Simulation summary

crystal & space group & case & functional & remark & conduction-band effective mass [mₑ] & experimental value \\
\hline
NaInSe2 & R-3m, #166 & - & optB88-vdW & - & 0.10 & - \\
zinc-blende CdSe & F-43m & +0.5% biaxial strain in the (001) plane & DFT-PBEsol & - & 0.05 & CdSe (F-43m): electron mass = 0.119 m_e (film, doped, 10.5 nm, 4.2 K, cyclotron resonance) \\
vacancy-ordered double perovskite cesium tin(IV) chloride & - & - & DFT (LDA) & - & 0.55 & - \\
wurtzite ZnS & P63mc & at 5 GPa & mBJ & - & 0.27 & ZnS (P63mc) at ambient pressure: electron mass = 0.28 m_e (experimental value quoted from Madelung's 1992 compilation) \\
ZnMg2N2 & P-3m1 & - & DFT-PBEsol & - & 0.11 & - \\
CdZnS2 & P-4m2, #115 & under 0.5 GPa & DFT-r2SCAN & - & 0.17 & - \\
KN3 & R-3m & - & mBJ & - & 1.83 & - \\
zinc blende gallium(III) phosphide & - & under 1 GPa & GLLB-SC & - & 0.32 & GaP (F-43m): electron mass = 0.25 m_e (n-type, cyclotron mass, B along [100], pulsed-field cyclotron resonance) \\
GeSi3 & P3m1, #156 & - & DFT-r2SCAN & - & 0.28 & - \\
Mg2TiSnO6 & R3, #146 & - & mBJ & doubtful & 2.36 & - \\
MgZn2Se2Te & P3m1 & - & PBE+D3(BJ) & - & 0.12 & - \\
wurtzite AlN & P63mc & - & DFT (LDA) & - & 0.31 & - \\
Rb4BrCl3 & Pm-3m, #221 & - & DFT-PBEsol & - & 0.40 & - \\
antifluorite sodium telluride & - & under 4 GPa & AM05 & - & 0.22 & - \\
perovskite KTO & - & (001) in-plane biaxial strain of -1.2% & DFT-r2SCAN & - & 0.41 & unstrained KTaO3 (perovskite, Pm-3m): electron mass = 0.8 m_e (density-of-states, Seebeck coefficient) \\
Na2BrCl & P4/mmm & - & DFT (LDA) & - & 0.33 & - \\